Simulation summary

Q: What does DFT (LDA) give for B1 indium nitride?
A: The density of states within about 0.4 eV of the Fermi level is 0.032 states/eV per atom.

Q: What does DFT (PBE) give for the (10-11) surface of hcp Cu [P63/mmc] (3.9 Å film)?
A: The density of states within about 0.2 eV of the Fermi level is 0.354 states/eV per atom.

Task: estimate the DFT (PBE) result for a 2D sheet of zirconium nitride bromide.
Answer: electron affinity 4.55 eV

Task: estimate the DFT (PBE) result for In1 Ni1 Sb1 Zn1 [P3m1].
Answer: lattice constant a 4.242 Å, lattice constant c 5.082 Å, density 7.560 g/cm³, mean distance to the nearest neighbour 2.601 Å and shortest distance between two atoms 2.536 Å

Q: What does DFT (r2SCAN) give for a neutral Ga interstitial in GaAl4As5 [Imm2] (30-atom cell, from the pure elements) (remark: doubtful: it includes the strain energy of another functional's geometry)?
A: The defect formation energy is 3.76 eV.

Q: What does DFT (r2SCAN) give for a N atom occupying a B lattice site (NB) (site 1 of 2) in B2 Nb1 Sc1 [Pmn2_1] (1-in-16 replacement)?
A: The density of states within about 0.4 eV of the Fermi level is 0.460 states/eV per atom.

Task: estimate the DFT (LDA) result for the neutral Tl vacancy (VTl) (site 1 of 2) in Hf3 Mg3 Tl2 [Amm2] (periodic cell with 32 atoms).
Answer: density of states within about 0.4 eV of the Fermi level 0.696 states/eV per atom

Q: What does MACE-MPA-0 (machine-learned potential) give for the (100) surface of Pd2GeSi [Pmn21] (5.2 Å film)?
A: The surface energy is 1.14 J/m2.

Q: What does DFT (PBE) give for a (110)-oriented surface of Ge1 Si1 Ti1 [F222] (8.5 Å thick layer)?
A: The density of states within about 0.2 eV of the Fermi level is 0.576 states/eV per atom.

Task: estimate the HSE06@PBE result for the neutral Ge vacancy (VGe) (site 2 of 2) in ordered Hf0.5Zr0.5GeO4 [I-4] (periodic cell with 24 atoms).
Answer: theoretical widest gap near the Fermi level 3.210 eV, theoretical gap between filled and empty levels 2.092 eV, net spin moment of the cell 4 μB and largest spin moment on one atom 0.431 μB

Q: What does DFT (r2SCAN) give for a (11-20)-oriented surface of Br1 Cd2 Cl1 H2 O2 [P3m1] (3.7 Å thick layer)?
A: The electron affinity is 3.78 eV.

Task: estimate the DFT (r2SCAN) result for a Na substitutional (NaZr) in hexagonal close-packed zirconium (1-in-36 replacement).
Answer: density of states within about 0.4 eV of the Fermi level 0.976 states/eV per atom

Q: What does DFT (r2SCAN) give for InGaAs2 [Amm2]?
A: The mean electron mass is 0.03 m_e.

Task: estimate the DFT (PBEsol) result for a (010)-oriented surface of ordered Sc0.4In0.4Al0.2N [Imm2] (6.8 Å thick layer).
Answer: surface energy 1.01 J/m2

Task: estimate the PBE+D3(BJ) result for the neutral Ti vacancy (VTi) (next to 6 S) in ordered TiS1.5Se0.5 [P3m1] (periodic cell with 24 atoms).
Answer: mean outward shift of the defect site's first shell of neighbours -0.378 Å and largest shift of a host atom 0.453 Å

Task: estimate the TPSS result for a (001)-oriented surface of scheelite lanthanum niobate (5.9 Å thick layer).
Answer: theoretical smallest direct gap 4.330 eV
In the lab, LaNbO4 (C2/c) shows an optical gap of 4.35 eV (from a fit that allows for excitons, at an unstated temperature, by diffuse reflectance, on a powder).